With LAK, we obtain for NiAlGe (space group F-43m, #216) a calculated band gap of 0.0 eV.

With DFT-PBEsol, we obtain for Cs2PoI6 (space group I4/m, #87) (+1.5% equibiaxial strain in (001)) a calculated band gap of 1.3 eV.

Calculations on Pb2AlNbO6 (space group Fm-3m, #225) with SOGGA yield a calculated band gap of 2.5 eV.

Calculations on In2Ga2AsP2Sb (space group P2, #3) (-1% equibiaxial strain in (100)) with DFT-PBEsol yield a calculated band gap of 0.0 eV.

Calculations on MgIn2S4 (space group I-42m) with TASK yield a calculated band gap of 3.1 eV.

Calculations on trigonal AgC2N3 (space group P3121) (+3% uniaxial strain along [1-100]) with PBEsol+D3(BJ) yield a calculated band gap of 3.2 eV.

Calculations on ScBiO4 (space group C2/c, #15) with AM05 yield a calculated band gap of 0.9 eV.

Calculations on ZnCdAl2As2O2 (space group P21, #4) with PBEsol0 yield a calculated band gap of 1.9 eV.

Calculations on NbMo3CN (space group Imm2, #44) with rev-vdW-DF2 yield a calculated band gap of 0.0 eV.

With DFT-HSE06, we obtain for TaRu2Cu (space group Fm-3m) a calculated band gap of 0.0 eV.

With rSCAN, we obtain for Li2BaTiO4 (space group I-42m) a calculated band gap of 5.1 eV.

With HSE12s, we obtain for CdPb2As2 (space group R-3m, #166) (in the CdSn2As2 lattice) a calculated band gap of 0.0 eV.

Calculations on La2Hf2O7 (space group C2/m, #12) with DFT-HSE06 yield a calculated band gap of 5.6 eV. Measurements on La2Hf2O7 (Fd-3m) find a band gap of 5.6 eV (film, photoconductivity).

Calculations on La2Rh4NiPdB2 (space group I4/mmm, #139) (+3% [001] uniaxial strain, lateral dimensions fixed) with optB86b-vdW yield a calculated band gap of 0.0 eV.

With WC, we obtain for Fe (space group Fm-3m, #225) (pressurized to 5 GPa) (remark: doubtful) a calculated band gap of 0.0 eV. As measured, Fe (Im-3m) at ambient pressure has a band gap of 0 eV (a metal, no gap).

Calculations on 2H-WSe2 (-3% uniaxial deformation along [11-20]) with HSE06+D3(BJ) yield a calculated band gap of 1.5 eV. When unstrained WSe2 (layer-type, P63/mmc) is measured, the band gap is 1.2 eV.

With HSE06+D3(BJ), we obtain for FeCoS2 (space group P-4m2) a calculated band gap of 0.0 eV.

Calculations on CdSnO3 (space group Pnma, #62) with DFT-PBEsol yield a calculated band gap of 0.9 eV. Measurements on it find a band gap of 3.0 eV (powder).

With HISS, we obtain for Ca4Au2AsP (space group P2/m) a calculated band gap of 0.7 eV.

Calculations on Cu2Ag (space group Cmcm, #63) with DFT-PBEsol yield a calculated band gap of 0.0 eV.

With DFT-r2SCAN, we obtain for Fr2Ga2P2O (space group C2/m, #12) (in the Fr2Ga2As2O lattice) a calculated band gap of 1.1 eV.

With DFT-HSE06, we obtain for RbNaIn2Br4 (space group P2/m) (on the lattice of KNaIn2Br4) a calculated band gap of 3.0 eV.

With r2SCAN-L, we obtain for LaHfNbO6 (space group P-31c, #163) (+0.5% equibiaxial strain in (0001)) a calculated band gap of 3.9 eV.

Calculations on RbK3Na2As2 (space group P3m1) with r2SCAN+SOC yield a calculated band gap of 0.5 eV.